DFT results

1. GaB3P4 [P-43m]: DFT-LDA (remark: doubtful: it includes the strain energy of another functional's geometry) formation energy from the elements -0.23 eV per atom
2. Tl4Al4P4Sb3As [P3m1]: r2SCAN meta-GGA (remark: doubtful: the cell and its end members may not have kept one structure) enthalpy of mixing ΔH_mix from the P3m1 end members TlAlPAs and TlAlPSb 5.408 meV per atom
3. W2Mo2SSe7 [P3m1], neutral Mo vacancy (site 2 of 2), 36-atom cell, from the pure elements: PBE+D3(BJ) ΔEf 5.38 eV
4. 2H-SiC [P63mc], (10-10) surface, 21.4 Å film, hydrogen-capped: HSE06@PBE computed smallest valence-to-conduction band gap at the same k-point 3.839 eV [measured: bulk SiC (cubic, F-43m): smallest direct gap = 6.0 eV (300 K)]
5. K4SeTe [R-3m], (11-20) surface, 8.3 Å film: PBEsol+D3(BJ) conduction band minimum below the vacuum level 2.07 eV
6. Co3O4 [Fd-3m]: DFT (PBE) largest local magnetic moment (spin contribution) 2.236 μ_B [measured: ordered moment = 3.02 μB (normal spinel, for Co)]
7. α-quartz SiO2 [P3221], (0001) surface plane, 5.5 Å thick layer: PET-OMat-S (machine-learned potential) surface formation energy 2.23 J/m² [measured: SiO2 (quartz, P3121): mean surface energy = 0.78 J/m² (powder)]
8. Sc4AlInN6 [Cmmm]: DFT-LDA (remark: doubtful: the gap is so narrow that the bands may be inverted) electron effective mass 0.22 m_e
9. Ti4CN3 [Cmmm], neutral N vacancy (site 1 of 2), 32-atom cell, from the pure elements: RPBE (remark: doubtful: it includes the strain energy of another functional's geometry) ΔEf 2.33 eV
10. WMoTeSe3, sheet: DFT (PBEsol) mean nearest-neighbor separation 2.560 Å, geometric thickness (center to center of the outermost atoms) 3.729 Å, lattice parameter a 3.277 Å, lattice parameter b 6.043 Å, mean bond length at the Te site for 3-fold coordination 2.796 Å, mean bond length at the Se site for 3-fold coordination 2.542 Å
11. MgZnSc4S8 [F-43m]: DFT (PBEsol) formation energy from the elements -1.72 eV per atom
12. TiPBr [P3m1], sheet, 5 layers: r2SCAN+D3(BJ)-ATM (remark: doubtful) vacuum work function 4.14 eV
13. Ge2Al2S5 [P-3m1], sheet, 1 layer: MS2 conduction band minimum below the vacuum level 5.35 eV
14. alpha-quartz GeO2, (0001) surface plane, 5.7 Å thick layer: HSE06@PBE conduction band minimum below the vacuum level 5.68 eV
15. PbSiGe2 [P3m1], (11-20) surface plane, 4.2 Å thick layer: DFT (PBEsol) ionization potential (IP) 4.86 eV
16. fcc Co, (001) surface plane, 8.7 Å thick layer: EAM (force field) surface formation energy 2.42 J/m² [measured: Co (Fm-3m): mean surface energy = 2.282 J/m² (high temperature, near melting point)]